| Formula | Symmetry | System | measured | Method | Remark | Workfunction [eV] |
|---|---|---|---|---|---|---|
| RuCoGeSi | P2_1, monoclinic | (100)-oriented surface, slab thickness = 9.3 Å | - | DFT-r2SCAN | doubtful | 4.44 |
| bcc molybdenum | - | (110)-oriented surface, slab thickness = 6.7 Å | work function = 4.95 eV ((110) face) | DFT (LDA) | - | 4.64 |
| hafnium mononitride | P6_3/mmc, hexagonal | (10-10)-oriented surface, slab thickness = 10.9 Å | HfN (Fm-3m): work function = 3.7 eV | DFT-PBE | - | 3.79 |
| Nb4CrN5 | I4/mmm, tetragonal | (110)-oriented surface, slab thickness = 8.6 Å | - | vdW-DF-cx | not the ground state | 3.16 |
| hcp Ag | P63/mmc | (11-20) surface, 8.8 Å film | Ag (phase not stated): work function = 4.26 eV (relatively uncertain, photoemission) | DFT (LDA) | - | 4.56 |
| cubic boron arsenide | - | (110)-oriented surface, slab thickness = 5.1 Å | - | DFT-PBEsol | doubtful | 5.56 |
| AuAg2 | P-3m1 | (10-11) surface, 12.0 Å film | - | DFT-PBEsol | - | 4.76 |
| Ir2Pd | I4/mmm, tetragonal | (100)-oriented surface, slab thickness = 6.9 Å | - | DFT-PBEsol | - | 4.94 |
| AgAl3 | C2/m, monoclinic | (001)-oriented surface, slab thickness = 9.6 Å | - | DFT-PBE | - | 3.85 |
| SnCuS2 | P4mm, tetragonal | two-dimensional (2D) nanosheet, 3 monolayers | - | rSCAN | doubtful | 4.42 |
| AuCd3 | Pm-3m, cubic | (111)-oriented surface, slab thickness = 9.8 Å | - | DFT-PBEsol | - | 4.44 |
| Co3B | Pnma | (001) surface, 8.7 Å film | - | DFT-PBEsol | - | 5.05 |
| Hf2ZrSe5Te | - | sheet | - | DFT-PBE | doubtful | 4.93 |
| MoSTe | R3m, rhombohedral | two-dimensional (2D) nanosheet, 2 monolayers | - | DFT-r2SCAN | doubtful | 3.46 |
| NiAs-type chromium monotelluride | P6_3/mmc, hexagonal | (10-10)-oriented surface, slab thickness = 3.5 Å | - | DFT-PBEsol | - | 4.52 |
| BiSbTe3 | - | Si substituting for Sb in a sheet, under +0.8% of biaxial strain in its plane, 25% Si | - | DFT-PBEsol | - | 4.97 |